DFT results

| compound | symmetry | system | observed | functional | result |
|---|---|---|---|---|---|
| FeCo2Si3 | P212121 | (301) surface | - | r2SCAN | work function Φ 5.08 eV |
| full-Heusler Ru2VGe | - | - | - | PBEsol | crystal density 10.25 g/cm^3; decomposition energy (negative if stable) -34 meV/atom; total DOS at the Fermi energy 0.60 per eV per atom |
| TiTaS | Pmm2 | - | - | r2SCAN | rigidity modulus 76 GPa; elastic modulus 186 GPa |
| Y2NiSi | Amm2 | - | - | r2SCAN | magnetic moment 0.00 μB per atom |
| Na3SrTa4O12 | Im-3 | - | - | r2SCAN | cell volume per atom 12.1 Å³/atom |
| Ag3BS3 | R3c | - | - | r2SCAN | cell volume per atom 19.8 Å³/atom |
| Sc4Zr3O12 | P-1 | - | - | r2SCAN | calculated minimum vertical gap between the valence and conduction bands 4.68 eV |
| Zn3N2 | C2/m | - | Zn3N2 (cubic, Ia-3): density = 6.22 g/cm³ (298 K) | r2SCAN | crystal density 6.01 g/cm^3; decomposition energy (negative if stable) 37 meV/atom; cohesive energy of the solid 2.79 eV atom⁻¹ |
| ZnAlON | Pca2_1 | beryllium-on-aluminum substitution | - | derived from HSE06, and from the study of a defect (r2SCAN, against HSE06's band edges, with one trapped carrier's self-interaction removed) | impurity acceptor level depth, measured from the closest band edge 1.37 eV |
| PtS | P42/mmc | - | - | r2SCAN+rVV10 | magnetic moment 0.00 μB per atom |
| Y3Hf2N5 | R-3m | - | - | r2SCAN | cell volume per atom 13.2 Å³/atom |
| ordered SrSn0.5Si0.5N2 | I-4 | - | - | r2SCAN | rigidity modulus 54 GPa; elastic modulus 139 GPa |
| Pb2O3 | P-31m | - | Pb2O3 (P21/c): density = 10.05 g/cm³ (298 K) | r2SCAN | crystal density 6.03 g/cm^3; decomposition energy (negative if stable) 49 meV/atom; cohesive energy of the solid 3.89 eV atom⁻¹ |
| FeBe2 | P3m1 | - | FeBe2 (P63/mmc): volume = 8.84 Å³/atom (diffraction) | r2SCAN | cell volume per atom 8.8 Å³/atom |
| Hf3Zr6N | Cmc21 | - | - | r2SCAN | rigidity modulus 60 GPa; elastic modulus 151 GPa |
| LaLuTiO5 | Pnma | - | - | r2SCAN, at 300 K with vibrations | vibrationally corrected r²SCAN volume at 300 K 14.23 Å³/atom |
| Mn3Fe9Si4 | Amm2 | - | - | r2SCAN | rigidity modulus 86 GPa; elastic modulus 212 GPa |
| ZnSe2O5 | Pbcn | - | formation enthalpy = -888.3 kJ/mol (single crystal, 298.15 K, solution calorimetry) | r2SCAN+rVV10 | formation energy -1.06 eV atom⁻¹ |
| Ni3Ga3Pb | P-3m1 | - | - | r2SCAN | cell volume per atom 15.7 Å³/atom |
| 1T-HfS2 | P-3m1 | - | - | a fit to the RPA's screening (on r2SCAN's bands) | inverse screening length 1.30 Å⁻¹ |
| Sn2GeO6 | P2_1/c | - | - | HSE06 | formation energy -1.65 eV atom⁻¹ |
| LuWO4Cl | P-1 | - | - | r2SCAN | magnetic moment 0.00 μB per atom |
| W3TcC4 | P-6m2 | - | - | r2SCAN | incompressibility 400 GPa |
| cubic TaC | - | face: (1 1 1) | TaC (phase not stated): mean surface energy = 1.29 J/m² (1373 K) | r2SCAN | ⟨γ⟩_Wulff 1.68 J/m2; Wulff area fraction of the main facet family 100 %; Wulff shape flatness 1; elongation of the equilibrium crystal habit 1; Wulff shape sphericity Ψ 0.81; formation energy ΔE_f for a 5 nm crystallite -0.507 eV atom⁻¹ |